Computed values

[PBE] ThCr2Si2-type BaPd2As2 (space group I4/mmm): enthalpy of formation = -0.76 eV per atom
[PBE] scandium tantalate (space group No. 65): enthalpy of formation = -3.20 eV per atom
[LDA] ordered Hf0.75Zr0.25Se2 (space group No. 121) (remark: doubtful: it includes the strain energy of another functional's geometry): enthalpy of formation = -1.07 eV per atom
[PBEsol] Hf2GeSiO8 (space group No. 82): enthalpy of formation = -2.99 eV per atom
[PET-MAD-S 1.6 (machine-learned potential)] antimony trifluoride (space group No. 221): enthalpy of formation = -2.32 eV per atom; vs experiment: SbF3 (Ama2): formation enthalpy -217.2 kcal/mol, or -2.355 eV/atom (298 K)
[PBE] SbWAs3 (space group No. 167) (remark: doubtful: it includes the strain energy of another functional's geometry): enthalpy of formation = 0.31 eV per atom
[PET-OMat-S (machine-learned potential)] LiCe2ZnIn2 (space group No. 187): enthalpy of formation = -0.30 eV per atom
[PBE+U] CdCoV2O7 (space group Ima2): enthalpy of formation = -1.95 eV per atom
[PBEsol] InGaAlSb3 (space group No. 186): enthalpy of formation = -0.07 eV per atom
[PET-OMAD-S (machine-learned potential)] LiPd7 (space group Fm-3m): enthalpy of formation = -0.16 eV per atom
[r²SCAN] rock-salt vanadium nitride (space group No. 225): enthalpy of formation = -1.18 eV per atom; vs experiment: formation enthalpy -217.1 kJ/mol (combustion calorimetry)
[PBE] PbMgI4 (space group R-3m) (remark: doubtful: it includes the strain energy of another functional's geometry): enthalpy of formation = -1.00 eV per atom
[PBE+U] Na2SrV2O7 (space group I4/mmm): enthalpy of formation = -2.41 eV per atom
[SevenNet-0 (machine-learned potential)] Zr2Pd3AlCl2 (space group No. 119) (remark: doubtful: it includes the strain energy of another functional's geometry): enthalpy of formation = -0.93 eV per atom
[LDA] SnC (space group P63mc), started as P63mc (form 1) (remark: doubtful: it includes the strain energy of another functional's geometry): enthalpy of formation = 0.84 eV per atom
[SevenNet-l3i5 (machine-learned potential)] In2SeS (space group P-6m2) (remark: doubtful: it includes the strain energy of another functional's geometry): enthalpy of formation = -0.52 eV per atom
[PBE+D3(BJ)] 2H-tantalum disulfide: enthalpy of formation = -1.17 eV per atom; vs experiment: formation enthalpy -354 kJ/mol (powder, Kubaschewski's thermochemical tables)
[PBEsol] Ag2Sb2S3Te3 (space group No. 8) (remark: doubtful: it includes the strain energy of another functional's geometry): enthalpy of formation = 0.02 eV per atom
[SevenNet-l3i5 (machine-learned potential)] PbCdSSe (space group R3m): enthalpy of formation = -0.52 eV per atom
[PBEsol] antimony selenide (space group No. 169): enthalpy of formation = -0.13 eV per atom; vs experiment: Sb2Se3 (Pnma): formation enthalpy -128.7 kJ/mol (298.15 K, weighted average of two determinations, calorimetry)
[PBE] Fe4NiBi2 (space group I4/mcm): enthalpy of formation = 0.28 eV per atom
[LDA] SrReH9 (space group No. 194): enthalpy of formation = -0.53 eV per atom
[PBE] CsAu2Cl3 (space group No. 63): enthalpy of formation = -0.72 eV per atom
[PBEsol] InCuO (space group No. 39): enthalpy of formation = -0.44 eV per atom
[PET-OMat-S (machine-learned potential)] MoP (space group P63/mmc), started as wurtzite: enthalpy of formation = -0.09 eV per atom
[LDA] MgSn5Se6 (space group Cmm2): enthalpy of formation = -0.40 eV per atom
[PBEsol] Rh2AgCu3 (space group No. 6): enthalpy of formation = 0.10 eV per atom
[LDA] layered perovskite LiLaNb2O7 (space group No. 119): enthalpy of formation = -3.21 eV per atom
[SCAN] HfNbWC3 (space group No. 156) (remark: doubtful: it includes the strain energy of another functional's geometry): enthalpy of formation = -0.51 eV per atom
[PBEsol] Sc2V2CoCu (space group No. 123): enthalpy of formation = 0.01 eV per atom
[PBEsol] AlGaS3 (space group No. 12): enthalpy of formation = -0.79 eV per atom
[PW91] Pd3Ni5Si8 (space group Pm) (remark: doubtful: it includes the strain energy of another functional's geometry): enthalpy of formation = -0.45 eV per atom